| Crystal | Symmetry | Case | Theory | Remark | Result | observed |
|---|---|---|---|---|---|---|
| RbInHf2O6 | P4/mmm | - | PBEsol | - | formation energy from the elements -2.62 eV/atom | - |
| SiHBr3 | P63 | - | vdW-DF-cx | doubtful: it relaxed to a cell whose proportions differ from the given one's by over 8% | calculated bandgap 4.25 eV | - |
| Ni2AgSn2 | P3m1 | - | PET-OMat-S (machine-learned potential) | - | lowest q = 0 optical phonon frequency ν_opt (minus sign if imaginary) 86.50 cm-1 | - |
| C10H8Br2Cl2Sb2Pt | P-1 | - | r2SCAN+D3(BJ) | - | calculated bandgap 0.44 eV | - |
| Cr3Pt2Pd5 | P4/mmm | - | PET-OMat-S (machine-learned potential) | - | bulk modulus B 159 GPa | - |
| HfMnPd6 | P4/mmm | - | PBEsol | - | electronic DOS in a window of about ±0.2 eV centered on the Fermi energy 0.682 states/eV per atom; spin polarization ratio near the Fermi energy 17.92 %; maximum atom-resolved spin moment 3.842 Bohr magnetons; MAE per atom (> 0 for easy axis) -0.007 meV atom⁻¹; magnetocrystalline anisotropy energy density (positive for an easy axis) -0.078 MJ/m³; m_L (most magnetic element) 0.017 Bohr magnetons | - |
| SrAg2GeS2Se2 | P21212 | - | HSE06 | - | formation energy from the elements -0.81 eV/atom | - |
| Ga5AlB2N8 | P3m1 | - | PBEsol | - | calculated bandgap 2.57 eV | - |
| plutonium trichloride (PuCl3) | - | two-dimensional (2D) nanosheet | LDA+U+SOC | - | total magnetic moment per atom 1.16 μ_B/atom | - |
| K2Hg2STeSe | Cm | - | MACE-MPA-0 (machine-learned potential) | - | Hill shear modulus 3.47 GPa; modulus of elasticity (Hill average) 9.62 GPa; Poisson's ratio from the Hill-averaged bulk and shear moduli 0.387; longitudinal sound velocity v_l (polycrystalline) 1.935 km s⁻¹; transverse wave speed c_T in a polycrystalline solid 0.830 km s⁻¹; elastic-constant Debye temperature T_D 86.33 K | - |
| Fr2NiF6 | Fm-3m | -0.75% biaxial strain in the (001) plane | HSE06 | - | calculated density 5.328 g/cm^3; mean NN distance 2.110 Å; shortest bond length from F to its first coordination sphere 1.778 Å; largest F–ligand distance in the first coordination shell 1.779 Å | - |
| Ca2IrZnC | P4/mmm | pressure: 20 GPa | PET-OMat-S (machine-learned potential) | - | atomic volume 16.5 A^3/atom | - |
| TiCoIrAg | P4222 | - | r2SCAN | doubtful | formation energy from the elements -0.14 eV/atom | - |
| PdNiSn2 | P4mm | ε_biax = +4.5% in the (001) plane, all other strains zero | LAK | - | electronic DOS in a window of about ±0.2 eV centered on the Fermi energy 0.425 states/eV per atom; Fermi velocity averaged over the Fermi surface 5.661 10⁵ m/s | - |
| Na5InF8 | R-3m | initial symmetry C2/m | PET-MAD-S 1.6 (machine-learned potential) | - | atomic volume 14.7 A^3/atom | - |
| Gd3Pb7 | Cmmm | - | HSE06 | - | total magnetic moment per atom 2.15 μ_B/atom | - |
| PbSiO4 | F-43m | on the lattice of SnSiO4 | PBEsol | - | calculated minimum direct energy gap 1.915 eV | - |
| ZrCr6Ge6 | P6/mmm | - | WC | - | electronic DOS in a window of about ±0.4 eV centered on the Fermi energy 0.851 states/eV per atom | - |
| Sc4SeTe2 | R-3m | - | PET-OMat-S (machine-learned potential) | - | atomic volume 24.6 A^3/atom | - |
| Ba2TiSTe2Se | Immm | in the Ba2ZrSTe2Se lattice | MS-PBEl | - | electronic DOS in a window of about ±0.2 eV centered on the Fermi energy 0.172 states/eV per atom | - |
| PtAuSb2 | P-3m1 | - | PBEsol | - | lowest q = 0 optical phonon frequency ν_opt (minus sign if imaginary) 47.45 cm-1 | - |
| Mn6ZnSn | Pm | pressure: 8 GPa | PBEsol+DMFT | - | largest long-lived d-shell local moment in the paramagnetic state 1.782 Bohr magnetons; instantaneous d-shell moment (maximum over sites) 2.567 Bohr magnetons | - |
| Nb4CrOsB4 | P4/m | - | PBEsol | - | formation energy from the elements -0.68 eV/atom | - |
| CoPt2Ni3Si6 | P4mm | - | MACE-MPA-0 (machine-learned potential) | - | Hill shear modulus 71.83 GPa; modulus of elasticity (Hill average) 191.7 GPa; elastic stiffness coefficient c11 223.6 GPa; elastic stiffness coefficient c12 169.2 GPa; elastic stiffness coefficient c13 142.7 GPa; elastic stiffness coefficient c33 426.9 GPa | - |
| VMn | Imma | - | PBEsol | - | bulk modulus B 259 GPa | - |
| zinc diarsenide (ZnAs2) | P-3m1 | - | HSEsol | - | calculated bandgap 0.00 eV | ZnAs2 (P21/c): band gap = 0.98 eV (300 K, exciton line in transmission plus binding energy) |
| KGaSiS4 | C2 | - | SevenNet-l3i5 (machine-learned potential) | - | atomic volume 26.8 A^3/atom | - |
| cinnabar-type mercuric selenide | P3221 | - | LDA | - | E_onset (α = 10 μm⁻¹) 1.900 eV; optical reflectivity at a wavelength of 589 nm 46.85 %; refractive index at a wavelength of 589 nm 4.962; k at 589 nm 1.342; refractive index at a wavelength of 193 nm 1.149; k at 193 nm 1.611 | HgSe (F-43m): refractive index = 3.46 (at 589 nm) |
| cadmium hexafluorozirconate (CdZrF6) | R-3 | - | HSE06 | doubtful: it includes the strain energy of another functional's geometry | formation energy from the elements -3.36 eV/atom | - |
| C9H5N | P-1 | +3% isotropic strain within the (010) plane | rVV10 | - | E_strain 2.543 meV atom⁻¹; mean in-plane stress σ_∥ (positive = tensile) 1.162 GPa | - |
| Hf2NbVO8F2 | Cm | pressure: 4 GPa | r2SCANh | - | calculated bandgap 4.32 eV | - |
| Ti5VAg8 | Cmmm | - | PBEsol | not the ground state | largest Ti–ligand distance in the first coordination shell 3.276 Å | - |